Computed values

PET-OMAD-S (machine-learned potential) gives orthorhombic disilicon dinitride oxide (Si2N2O) in Cmc21, orthorhombic a mean atomic volume of 12.0 Å³ per atom. In experiments on it, the volume is 11.81 Å³/atom (diffraction).